Computed values

When CaAu (Cmcm) is calculated with DFT (LDA), the lowest zone-centre optic mode frequency (negative when imaginary) is 64.38 1/cm.
When orthorhombic VCu2 (Cmcm) (constrained to the VAu2 lattice) is calculated with HSEsol, the theoretical energy gap is 0.00 eV.
We ran DFT-r2SCAN on Sc2HfO5 (C2/c) (on the lattice of Lu2HfO5) and found that its static k value is 27.8.
We ran DFT (LDA) on trigonal HfTi2Cu3 (P-3m1) (constrained to the HfTi2Zn3 lattice) and found that its magnetic moment per atom is 0.30 μB per atom.
We ran SG4 on WO3 (P-421m) and found that its mean atomic volume is 14.0 Å3/atom. In experiments on WO3 (P21/c), the volume is 13.24 Å³/atom (diffraction).
We ran DFT-r2SCAN on Pd3Pt5 (Amm2) and found that its mean atomic volume is 15.2 Å3/atom.
When rhombohedral Sn3Ge2SiN8 (R3m) is calculated with DFT-PBEsol, the theoretical direct band gap is 0.685 eV.
When RbK2NaBr4 (P2/m) is calculated with DFT-r2SCAN, the theoretical energy gap is 4.82 eV.
When CsKSe (C2/m) (on the lattice of CsTlSe) is calculated with rMS-RPBEl, the theoretical direct band gap is 2.062 eV.
When tetragonal Cd2Zn3Te5 (I-4m2) (shear strain of +3.6% between the [100] and [001] directions) is calculated with bond-order (force field), the ΔE vs. the undeformed cell is 3.397 meV/atom and the shear stress component is 0.999 GPa.
When Mg3AsBr3 (Pm) is calculated with DD-RSH-CAM, the theoretical energy gap is 3.47 eV.
We ran DFT-HSE06 on cubic La6Al2O (Fm-3m) and found that its theoretical energy gap is 0.00 eV.
When tetragonal ZrCoNiSi2 (I-4m2) (+1% uniaxial deformation along [001]) is calculated with DFT-HSE06, the mean atomic volume is 13.7 Å3/atom.
We ran DFT-HSE06 on tetragonal ZnCuTeF (P4/nmm) and found that its formation enthalpy is -0.82 eV per atom.
We ran PET-OMat-S (machine-learned potential) on orthorhombic MnSn4 (Fmmm) and found that its G_H is 30.63 GPa, its VRH Young's modulus is 67.58 GPa, its ν_H is 0.103, its longitudinal acoustic velocity (polycrystalline average) is 3.123 km s⁻¹, its isotropic aggregate V_S is 2.078 km s⁻¹ and its Debye temperature from elastic constants is 231.9 K.
When tetragonal Mg2CuAlSe4 (I-42m) is calculated with SOGGA, the theoretical energy gap is 1.38 eV.